Calculated properties

Task: estimate the HSE result for GaAlNAs in No. 26.
Answer: volume per atom 15.9 Å3/atom

Task: estimate the GGA-PBEsol result for ZrNbV2N4 in Pmm2.
Answer: volume per atom 9.7 Å3/atom

Task: estimate the r²SCAN result for VNbCSn in No. 187.
Answer: volume per atom 14.6 Å3/atom

Q: What does GGA-PBEsol give for cubic ZnO2?
A: The volume per atom is 9.6 Å3/atom.

Q: What does SG4 give for KCsSe in No. 131?
A: The volume per atom is 43.5 Å3/atom.

Q: What does r²SCAN give for ordered Ba0.25Sr0.75O2 in No. 71?
A: The volume per atom is 14.6 Å3/atom.

Q: What does r²SCAN give for Al3In2PdY3 in No. 189?
A: The volume per atom is 21.9 Å3/atom.

Q: What does r²SCAN give for Ca2AuAg in P4/mmm?
A: The volume per atom is 24.2 Å3/atom.

Q: What does r2SCAN+SOC give for AlV4MgC2 in No. 187?
A: The volume per atom is 12.5 Å3/atom.

Task: estimate the MACE-MPA-0 (machine-learned potential) result for Pd3Nb2 in No. 71 (+1.5% uniaxial strain along [010]).
Answer: volume per atom 16.2 Å3/atom

Task: estimate the HSE result for NiFrH in No. 63.
Answer: volume per atom 24.5 Å3/atom

Q: What does GGA-PBEsol give for Co2Sn3Pb in Fmm2 (at 8 GPa)?
A: The volume per atom is 17.2 Å3/atom.

Task: estimate the HSE result for Rb2VF4 in I4/mmm.
Answer: volume per atom 17.5 Å3/atom

Q: What does r2SCAN+SOC give for GaHfSi in No. 74?
A: The volume per atom is 16.0 Å3/atom.

Task: estimate the SevenNet-0 (machine-learned potential) result for InLi5F8 in No. 119.
Answer: volume per atom 10.0 Å3/atom

Task: estimate the GGA-PBEsol result for ZnCs3F6 in No. 2.
Answer: volume per atom 20.2 Å3/atom

Task: estimate the HSE result for MgCa4Ba in No. 123.
Answer: volume per atom 43.5 Å3/atom

Q: What does revPBE0 give for PtPdK4S4 in No. 8?
A: The volume per atom is 25.9 Å3/atom.

As measured, CuO (C2/c) has a volume of 10.13 Å³/atom (diffraction).
Q: What does MACE-MPA-0 (machine-learned potential) give for zincblende CuO?
A: The volume per atom is 11.6 Å3/atom.

Q: What does GGA-PBEsol give for chalcopyrite CdSiAs2?
A: The volume per atom is 23.7 Å3/atom.

Q: What does AM05 give for AlCuPtRh in No. 47?
A: The volume per atom is 13.1 Å3/atom.

Q: What does GGA-PBEsol give for Sn3HfS8 in No. 166?
A: The volume per atom is 23.0 Å3/atom.

Q: What does BLYP+D3(BJ) give for CClF3 in Cmc21?
A: The volume per atom is 15.3 Å3/atom.

Task: estimate the PET-OMAD-S (machine-learned potential) result for ordered Sn0.2Ge0.8 in No. 12.
Answer: volume per atom 25.0 Å3/atom